crystal	symmetry	system	method	calculated band gap [eV]	experimental value
SrCa2PbTe4	P2/m	-	WC	1.90	-
Li3CoC4	Immm	-	HSEsol	0.00	-
SnGeSTe	Pm	uniaxially strained by -1.5% along [010]	HSE06	0.72	-
orthorhombic MgSiN2	Pna21	-	HSE06	5.59	band gap 5.6 eV (wurtzite-type superstructure, orthorhombic, powder, X-ray absorption and emission spectroscopy)